Computed values

According to DFT-PBE, a (11-20)-oriented surface of CGe4Si3 (space group P3m1) (3.8 Å thick film) has a calculated minimum vertical band gap of 0.573 eV.

According to PBE+D4, the (11-20) surface of wurtzite ZnS (space group P63mc) (5.7 Å film) has a calculated minimum vertical band gap of 2.861 eV. In the lab, bulk ZnS (2H, P63mc) shows a band gap of 3.91 eV (2 K, gap at Gamma).

According to HSE06@PBE, Bi2OS2 (space group P4/nmm) has a calculated minimum vertical band gap of 1.174 eV. In experiments on it, the optical gap is 0.99 eV (from a Tauc plot that assumes a direct transition, at an unstated temperature, by diffuse reflectance, on a powder).

At the HSE06@PBE level, a nanosheet of I4MgZn (space group P2/m) (2L) shows a calculated minimum vertical band gap of 3.188 eV.

At the LAK level, a (100)-oriented surface of sodium nitrite (space group Imm2) (8.9 Å thick film) shows a calculated minimum vertical band gap of 2.885 eV. In the lab, bulk NaNO2 (Imm2) shows an optical gap of 3.14 eV (single crystal, 298 K, approximate, optical absorption edge).

At the DFT-HSE06 level, a (110)-oriented surface of LuNiP (space group F-43m) (4.1 Å thick film) (remark: doubtful: the step to a band edge, which was taken from another method's bands, may not hold here) shows a calculated minimum vertical band gap of 0.689 eV.

At the DFT-r2SCAN level, a (001)-oriented surface of rutile stannic oxide (space group P42/mnm) (9.6 Å thick film) shows a calculated minimum vertical band gap of 1.076 eV. In experiments on bulk SnO2 (rutile, P42/mnm), the band gap is 3.54 eV (298 K, direct).

At the PBE0@PBE level, a (10-10)-oriented surface of wurtzite aluminium phosphide (13.5 Å thick film) shows a calculated minimum vertical band gap of 3.369 eV. In the lab, bulk AlP (F-43m) shows a smallest direct gap of 3.62 eV.

At the HSE06@PBE level, demicheleite-(I) (bismuth sulfide iodide) (space group Pnma) shows a calculated minimum vertical band gap of 2.468 eV. Measurements on BiSI (Pnma) find a smallest direct gap of 1.63 eV (room-temperature photoluminescence peak).

According to DFT-PBEsol, a (010)-oriented surface of Ba2LaNbO6 (space group C2/m) (12.1 Å thick film) has a calculated minimum vertical band gap of 2.657 eV.

At the DFT-HSE06 level, the (11-20) surface of CuPt-ordered GaInAs2 (space group R3m) (4.2 Å film) shows a calculated minimum vertical band gap of 2.464 eV. Experiment gives bulk Ga0.5In0.5As (alloy, F-43m) a band gap of 0.75 eV.

At the DFT-PBEsol level, a (11-20)-oriented surface of ClHNa2 (space group R-3m) (5.6 Å thick film) shows a calculated minimum vertical band gap of 3.018 eV.